cubic RhIrHfMg (F-43m, no. 216) by BEEF-vdW -> θD from the mean sound velocity 309.1 K
trigonal Ru2CaO6 (P-31m, no. 162) by PBEsol -> Hill shear modulus 43.42 GPa, isotropic Young's modulus in the Voigt–Reuss–Hill (VRH) scheme 114.4 GPa, C11 230.2 GPa, C12 136.3 GPa, C13 65.20 GPa, C33 93.88 GPa
tetragonal Rh3Nb2Ta (P4/mmm, no. 123) by r²SCAN -> volume per atom 15.6 Å³ per atom
tetragonal NbTiY2Si2 (P-4m2, no. 115) by PBEsol (remark: doubtful: two programs disagree under PBEsol) -> average DOS within approximately ±0.2 eV of the Fermi level 0.883 states/eV per atom, ħω_p (directional average) 2.591 eV, ħω_p,ab 2.804 eV, ⟨ρλ⟩ (orientational average) 19.43 10⁻¹⁶ Ω m², in-plane ρλ product 15.92 10⁻¹⁶ Ω m², product of resistivity and electron mean free path along the c direction 34.76 10⁻¹⁶ Ω m²
CO2 (R-3c) by rev-vdW-DF2 -> computed energy band gap 6.58 eV
HfIn (P4/nmm) by HSE06 -> average DOS within approximately ±0.2 eV of the Fermi level 0.505 states/eV per atom, average Fermi velocity 5.240 10⁵ m/s
D022 Ni3V, -0.75% biaxial strain in the (001) plane by PET-OMAD-S (machine-learned potential) -> volume per atom 10.7 Å³ per atom [lab value: unstrained Ni3V (I4/mmm): volume = 11.31 Å³/atom (diffraction)]
rhombohedral CaBaS2 (R-3m, no. 166), +0.8% biaxial strain in the (0001) plane by HSE06 -> computed minimum direct energy gap 3.559 eV, strain energy per atom 0.983 meV atom⁻¹, average of the two in-plane principal stresses (tension taken as positive) 0.703 GPa